compound, space group, system, method, remark, result, experimental value
Ti₂SrPbO₆, "P4/mmm, tetragonal", at 10 GPa, WC, doubtful, electron effective mass m* 0.58 m₀, -
ordered ReS₁.₅Se₀.₅, "P3m1, trigonal", on the lattice of W2S3Se, PBE+D3(BJ), -, net spin moment 0.04 Bohr magnetons per atom, -
Ni₃RuGeSi₃, "Pm, monoclinic", -, BLYP, -, "near-Fermi-level density of states (DOS, window half-width ≈ 0.2 eV) 0.304 states/eV per atom", -
YInN2, P4/mmm, "+2% biaxial strain in the (001) plane, other dimensions held", DFT-PBEsol, -, average nearest-neighbour interatomic distance 2.385 Å; shortest N–neighbor distance in the first coordination shell 2.385 Å; d_max from N to its first coordination shell 2.432 Å, -
TlCaF3, Pm-3m, -, PET-OMat-S (machine-learned potential), -, volume 18.4 A^3/atom, -
Cr3Si-type Nb₃Sb, -, -, AM05, -, volume 18.1 A^3/atom, volume = 18.19 Å³/atom (diffraction)
ordered Hf₀.₅Ti₀.₅O₂, "R3̄m, rhombohedral", -, CHGNet 0.3.0 (machine-learned potential), -, volume 10.2 A^3/atom, -
Ru₂CrLi, "Fm3̄m, cubic", "+1% biaxial strain in the (001) plane, other dimensions held", PET-MAD-S 1.6 (machine-learned potential), -, strain energy 3.601 meV/atom; mean in-plane stress σ_∥ (positive = tensile) 4.731 GPa, -
TiSiO₄ (titanium orthosilicate), "Cmmm, orthorhombic", -2.25% uniaxial strain along [100], rigid-ion Morse (force field), -, strain energy 5.234 meV/atom; uniaxial stress (tension positive) -8.122 GPa, -
SrHfSb2Te2, P4mm, -0.75% biaxial strain in the (100) plane, PET-OMAD-S+D3(BJ) (machine-learned potential), without LO-TO splitting, highest phonon wavenumber at q = 0 (without LO–TO splitting) 168 1/cm, -
Al₆N₃P₂As, "P3m1, trigonal", -, DFT-r2SCAN, -, ΔH_f -0.80 eV/atom, -
PtZrS₄, -, sheet, DFT-HSE06, -, EA 5.00 eV, -
GaAu₂Gd₂Sb, "P6̄m2, hexagonal", -, PBE+U, -, net spin moment 2.42 Bohr magnetons per atom, -
body-centered cubic ruthenium, -, -, DFT-r2SCAN, -, volume 14.0 A^3/atom, Ru (P63/mmc): volume = 13.55 Å³/atom (diffraction)
K₁₀N₃I, "P6̄m2, hexagonal", +3.6% uniaxial strain along [0001], DFT-PBEsol, -, ⟨ε_⊥⟩ -0.638 %, -
Sb₂Se₂Te, "R3̄m, rhombohedral", +1% biaxial strain in the (0001) plane, DFT-HSE06, -, calculated band gap 0.38 eV, -